Simulation summary

PTeCl₉ in Ima2 | HSE06 | calculated least direct gap 2.90 eV | calculated band gap with spin-orbit coupling 2.76 eV | calculated least direct gap with spin-orbit coupling 2.76 eV
BiSI in P21/m | r2SCAN+rVV10 | calculated least direct gap 2.04 eV | calculated band gap with spin-orbit coupling 1.02 eV [experimental value: BiSI (Pnma): smallest direct gap 1.63 eV (room-temperature photoluminescence peak), band gap 1.59 eV]
CoAuS₂ in P2/c | HSE06 | calculated least direct gap 0.78 eV | calculated band gap with spin-orbit coupling 0.67 eV | calculated least direct gap with spin-orbit coupling 0.69 eV
C₉H₁₈N₄O₆ in P1 | HSE06 | calculated least direct gap 6.31 eV | calculated band gap with spin-orbit coupling 6.25 eV
La3In5S12 in Ia-3d | HSE06 | calculated least direct gap 2.51 eV | calculated band gap with spin-orbit coupling 2.50 eV
Y₂O₂Te in Fddd | r2SCAN | calculated least direct gap 2.02 eV | calculated band gap with spin-orbit coupling 1.91 eV
TaF₅ in Pnma | HSE06 | calculated least direct gap 8.05 eV | calculated band gap with spin-orbit coupling 8.01 eV | calculated least direct gap with spin-orbit coupling 8.01 eV
BeCN₂ in Cm | HSE06 | calculated least direct gap 4.05 eV | calculated band gap with spin-orbit coupling 3.76 eV
C₁₂H₁₀N₂O₃ in P1̄ | HSE06 | calculated least direct gap 2.92 eV | calculated band gap with spin-orbit coupling 2.92 eV
Lu₂CBr₂ in R3̄m | HSE06 | calculated least direct gap 1.82 eV | calculated band gap with spin-orbit coupling 1.55 eV
Cu2MgSn3S8 in R-3m | HSE06 | calculated least direct gap 1.48 eV | calculated band gap with spin-orbit coupling 1.40 eV | calculated least direct gap with spin-orbit coupling 1.48 eV [experimental value: Cu2MgSn3S8 (cubic, Fd-3m): band gap 1.65 eV (powder)]
Na₂In₂TeS₃ in C2 | HSE06 | calculated least direct gap 2.73 eV | calculated band gap with spin-orbit coupling 2.67 eV | calculated least direct gap with spin-orbit coupling 2.67 eV
CdSiSb₂ in I4̄2d | GW (G0W0@r2SCAN) | calculated least direct gap 0.93 eV | quasiparticle weight at valence top 0.76 | quasiparticle weight at conduction bottom 0.77 | calculated band gap with spin-orbit coupling 0.79 eV | calculated least direct gap with spin-orbit coupling 0.79 eV
Ca2B5O9Br in Pnn2 | HSE06 | calculated least direct gap 7.08 eV | calculated band gap with spin-orbit coupling 6.98 eV
Mg3Nb6O11 in P-3m1 | GW (G0W0@r2SCAN) | calculated least direct gap 1.66 eV | quasiparticle weight at valence top 0.75 | quasiparticle weight at conduction bottom 0.75 | calculated band gap with spin-orbit coupling 1.18 eV | calculated least direct gap with spin-orbit coupling 1.66 eV
MgZn2CrN4 in Pmn21 | HSE06 | calculated least direct gap 2.64 eV | calculated band gap with spin-orbit coupling 2.23 eV
Tb4OsCl4 in C2/c | HSE06 (remark: 4f levels left out) | calculated least direct gap 1.22 eV | calculated band gap with spin-orbit coupling 1.06 eV | calculated least direct gap with spin-orbit coupling 1.12 eV
BiBr2Cl in C2/m | HSE06 | calculated least direct gap 3.71 eV | calculated band gap with spin-orbit coupling 2.68 eV | calculated least direct gap with spin-orbit coupling 2.77 eV
Sc(NO₃)₃ in P2₁/c | HSE06 | calculated least direct gap 5.15 eV | calculated band gap with spin-orbit coupling 5.14 eV
BaAsO₃ in P1 | HSE06 | calculated least direct gap 5.13 eV | calculated band gap with spin-orbit coupling 4.92 eV
LaCuPBr in R-3m | HSE06 | calculated least direct gap 1.79 eV | calculated band gap with spin-orbit coupling 1.42 eV
Tl₂CeAg₂Se₄ in C2/m | HSE06 | calculated least direct gap 1.59 eV | calculated band gap with spin-orbit coupling 1.11 eV | calculated least direct gap with spin-orbit coupling 1.47 eV
CsYHgSe3 in Cmcm | GW (G0W0@r2SCAN) | calculated least direct gap 2.83 eV | quasiparticle weight at valence top 0.77 | quasiparticle weight at conduction bottom 0.80 | calculated band gap with spin-orbit coupling 2.74 eV | calculated least direct gap with spin-orbit coupling 2.74 eV [experimental value: band gap 2.54 eV (orthorhombic, single crystal, (001) face, measured on (001) crystal face), band gap 2.54 eV (single crystal, (001) face, single-crystal optical absorption)]
Tl₂Sr₂US₆ in C2/m | HSE06 | calculated least direct gap 2.27 eV | calculated band gap with spin-orbit coupling 2.03 eV | calculated least direct gap with spin-orbit coupling 2.07 eV
Na3LiPu2Se6 in C2/m | HSE06 | calculated least direct gap 1.39 eV
Pb₂YTaO₆ in C2/m | HSE06 | calculated least direct gap 3.24 eV | calculated band gap with spin-orbit coupling 2.76 eV | calculated least direct gap with spin-orbit coupling 2.94 eV
SrSi(AsO₄)₂ in C2/m | HSE06 | calculated least direct gap 5.70 eV | calculated band gap with spin-orbit coupling 5.56 eV
Rb₂ZnPd₂O₆ in C2/m | HSE06 | calculated least direct gap 2.99 eV | calculated band gap with spin-orbit coupling 2.97 eV
Cs₂NpO₂Cl₄ in I4/mmm | HSE06 | calculated least direct gap 3.68 eV
FrCdCl₃ in Pm3̄m | r2SCAN+rVV10 | calculated least direct gap 2.91 eV | calculated band gap with spin-orbit coupling 2.46 eV | calculated least direct gap with spin-orbit coupling 2.76 eV
Cs₂Th₂S₅ in Cmce | r2SCAN+rVV10 | calculated least direct gap 1.52 eV | calculated band gap with spin-orbit coupling 1.38 eV
Cs2Pb(CO3)2 in R-3m | HSE06 | calculated least direct gap 5.44 eV | calculated band gap with spin-orbit coupling 4.76 eV | calculated least direct gap with spin-orbit coupling 4.95 eV